Benchmark for C4H10N12O2 (Cc)

Volume. Calculations give 8.96 Å³/atom with r2SCAN+rVV10. Experiment gives 9.52 Å³/atom (296 K, diffraction).